Calculated properties

Within DFT (r2SCAN), rhombohedral ordered GaP0.8As0.2 [R3m, No. 160] is found to have a volume of 20.7 Å³/atom.
rhombohedral As2 Bi1 Sb1 [R3m, No. 160] (-0.5% uniaxial strain along [1-100]) was studied in rVV10, where its volume equals 29.9 Å³/atom.
Within DFT (PBEsol), orthorhombic Cu1 Ni2 Ta4 [Cmmm, No. 65] is found to have a volume of 14.5 Å³/atom.
Within r2SCAN+rVV10, rhombohedral C2 Zr3 [R-3m, No. 166] is found to have a volume of 15.6 Å³/atom.
tetragonal Al3 Mn1 Rh2 [P4/mmm, No. 123] was studied in MACE-MPA-0 (machine-learned potential), where its volume equals 13.3 Å³/atom.
Within r2SCAN+rVV10, monoclinic Ge1 Ni2 Ru2 Si3 Sr2 [C2, No. 5] (-0.75% biaxial strain in the (001) plane) is found to have a volume of 17.2 Å³/atom.
tetragonal Ag2 Sc1 Y1 [P4/mmm, No. 123] was studied in DFT (LDA), where its volume equals 20.4 Å³/atom.
Heusler HfPd2Sn [Fm-3m, No. 225] was studied in r2SCAN-L, where its volume equals 17.8 Å³/atom.
cubic Ag1 Ca1 Cu4 [F-43m, No. 216] was studied in WC, where its volume equals 14.8 Å³/atom.
trigonal Be7 Mg1 S5 Se3 [P3m1, No. 156] was studied in r2SCAN+SOC, where its volume equals 16.4 Å³/atom.
trigonal Cr1 Se4 Te2 W2 [P3m1, No. 156] (-2.4% uniaxial strain along [0001]) was studied in r2SCAN+rVV10 (remark: not the ground state; doubtful), where its volume equals 21.9 Å³/atom.
Within SevenNet-0 (machine-learned potential), tetragonal Au2 I1 K3 [P4/mmm, No. 123] is found to have a volume of 35.5 Å³/atom.
wurtzite CdO [P63mc] (+4.5% biaxial strain in the (10-10) plane) was studied in r2SCAN+D4, where its volume equals 16.3 Å³/atom. Experimentally, unstrained CdO (Fm-3m) has a volume of 12.95 Å³/atom (diffraction).
GaAl2P3 [P3m1] was studied in AM05, where its volume equals 20.4 Å³/atom.
Within DFT (PBEsol), monoclinic Ge4 Mo1 V1 [C2/m, No. 12] is found to have a volume of 14.6 Å³/atom.
Within DFT (PBEsol), rhombohedral Al1 N4 Sc2 Y1 [R-3m, No. 166] (+1.6% biaxial strain in the (10-10) plane) is found to have a volume of 11.5 Å³/atom.
TaSn [P213] was studied in r2SCAN+SOC, where its volume equals 19.9 Å³/atom.
Within HISS, Nb3Co2Cu [P-3m1] (+1% uniaxial strain along [11-20]) is found to have a volume of 14.0 Å³/atom.
Within DFT (PBEsol), Sn3Be3Se4Te2 [P3m1] is found to have a volume of 26.8 Å³/atom.
rhombohedral C3 Ti4 [R3m, No. 160] was studied in DFT (PBEsol), where its volume equals 11.3 Å³/atom.
sphalerite-type CdSe was studied in LAK, where its volume equals 30.3 Å³/atom. As measured, CdSe (P63mc) has a volume of 28.05 Å³/atom (diffraction).
Within DFT (r2SCAN), tetragonal Cu1 Ge3 La1 [I4mm, No. 107] is found to have a volume of 19.7 Å³/atom.
hexagonal Pd2 Sc3 Si1 Zn3 [P-62m, No. 189] was studied in DFT (PBEsol), where its volume equals 16.6 Å³/atom.
Within DFT (r2SCAN), cubic Mo1 Ti1 [Pm-3m, No. 221] is found to have a volume of 15.7 Å³/atom.